In experiments on CuInS2 (I-42d), the formation enthalpy is -222 kJ/mol (give or take 0.034, from 902 to 1,110 K, by Knudsen-cell mass spectrometry). optB86b-vdW gives chalcopyrite CuInS2 (space group I-42d) (remark: doubtful: it includes the strain energy of another functional's geometry) a formation energy per atom of -0.58 eV/atom. DFT-LDA gives Ni2Sn3 (space group R-3c) a formation energy per atom of -0.10 eV/atom. SevenNet-l3i5 (machine-learned potential) predicts that calcium nickel antimonide (Ca6NiSb2) (space group P-62m) has a formation energy per atom of -0.62 eV/atom. As measured, Bi2TeSe2 (R-3m) has a formation enthalpy of -128 kJ/mol. optB86b-vdW gives Bi2TeSe2 (space group Cm) a formation energy per atom of -0.33 eV/atom. PET-OMat-S+D3(BJ) (machine-learned potential) gives Ga8SeS7 (space group Cm) a formation energy per atom of -0.70 eV/atom. BEEF-vdW predicts that CuAuSn8 intermetallic (space group C222) (remark: doubtful: it includes the strain energy of another functional's geometry) has a formation energy per atom of 0.03 eV/atom. r2SCAN meta-GGA gives Sr3CaIr2Au2In8 (space group Cm) a formation energy per atom of -0.59 eV/atom. PET-OMat-S (machine-learned potential) predicts that Pb3SeTe2 (space group Pmmn) has a formation energy per atom of -0.46 eV/atom. BEEF-vdW gives AuInBi intermetallic (space group P3m1) (remark: doubtful: it includes the strain energy of another functional's geometry) a formation energy per atom of -0.03 eV/atom. SOGGA predicts that Sc5Sb4S (space group I4/mmm) (remark: doubtful: it includes the strain energy of another functional's geometry) has a formation energy per atom of -1.11 eV/atom. PET-OMAD-S (machine-learned potential) gives YCu3Ga2 (space group P63/mmc) a formation energy per atom of -0.37 eV/atom. DFT (PBEsol) gives CuIr2Al4 intermetallic (space group P4/mmm) a formation energy per atom of -0.55 eV/atom. Measurements on YAlO3 (Pnma) find a formation enthalpy of -1813.4 kJ/mol, or -3.7589 eV/atom (perovskite, 298 K). optB88-vdW predicts that orthorhombic YAlO3 (remark: doubtful: it includes the strain energy of another functional's geometry) has a formation energy per atom of -3.69 eV/atom. DFT (PBEsol) predicts that indium gallium aluminum phosphide (InGa3Al2P6) (space group Pmm2) has a formation energy per atom of -0.42 eV/atom. DFT (PBEsol) predicts that Ta6Mo5Co (space group Immm) has a formation energy per atom of -0.18 eV/atom. r2SCAN meta-GGA gives Mg3ZnLa4Sn4 intermetallic (space group C2/m) a formation energy per atom of -0.67 eV/atom.